Formula	Space group	measured	Theory	r2SCAN band gap with spin-orbit coupling [eV]
monoclinic La2MoO6	P2_1/c, #14	La2MoO6 (I-42m): band gap = 3.65 eV (powder, absorption edge from reflection spectrum)	r2SCAN + spin-orbit coupling	2.72
rhombohedral SrMg3Br8	R-3m, #166	-	r2SCAN + spin-orbit coupling	4.59
α-GaTe	-	band gap = 1.65 eV (micro-photoluminescence)	r2SCAN + spin-orbit coupling	1.28
triclinic K2B10O14(OH)4·H2O	P-1, #2	-	r2SCAN + spin-orbit coupling	6.61
monoclinic Be2PH	Pm, #6	-	r2SCAN + spin-orbit coupling	2.64
tetragonal Zr3Pt4Sb4	I-42m, #121	-	r2SCAN + spin-orbit coupling	1.08
monoclinic C13H19ClO4	P2_1, #4	-	r2SCAN + spin-orbit coupling	4.63
triclinic GaAtBr	P1, #1	-	r2SCAN + spin-orbit coupling	1.34
tetragonal KNaLaNbO5	P4/nmm, #129	-	r2SCAN + spin-orbit coupling	4.05
Ca6Al7O16F	I-42d	-	r2SCAN + spin-orbit coupling	4.35
tetragonal CoTiTaO6	P4_2nm, #102	-	r2SCAN + spin-orbit coupling	0.92
Ba3SrTa2O9	P63/m	-	r2SCAN + spin-orbit coupling	4.61